First-principles data

According to r2SCAN meta-GGA, PbSiCSn (Pmm2) has a volume per atom of 21.6 Å³/atom.

According to r2SCAN meta-GGA, Cd8S6TeSe (Pm) has a formation energy of -0.75 eV/atom.

According to GGA-PBEsol, Ti2Mo8AlNi (P-1) (9 GPa) has a volume per atom of 14.3 Å³/atom.

According to PET-OMat-S (machine-learned potential), Cu3Au-type TiIr3 (4 GPa) has a volume per atom of 14.4 Å³/atom. Measurements on TiIr3 (Pm-3m) at ambient pressure find a volume of 14.21 Å³/atom (diffraction).

At the BEEF-vdW level, BaV3O8 (C2/m) (-1% biaxial strain in the (001) plane) shows a magnetic moment of 0.08 μB/atom.

At the HSE06 hybrid DFT level, AuAlS2 (I-42d) shows an average electron effective mass of 0.20 m₀.

At the GGA-PBEsol level, Pt3Rh3Al2 (Pmmm) shows a DOS within ~0.2 eV of E_F of 0.715 states/eV per atom.

At the DFT-LDA level, AuCd2InSe4 (I-42m) shows a volume per atom of 26.7 Å³/atom.

At the GGA-PBEsol level, CoAgNi5 (R3m) shows a formation energy of 0.14 eV/atom.

According to rVV10, C10H2F2O2S2 (C2/c) has a compression modulus of 13 GPa.

According to GGA-PBEsol, Cr2Co5Ni (I4/mmm) (remark: doubtful) has a volume per atom of 10.4 Å³/atom.

According to r2SCAN+SOC, Mg3PdAu5Zn3 (Imm2) (+1.5% uniaxial strain along [100]) has a DOS within ~0.4 eV of E_F of 0.256 states/eV per atom.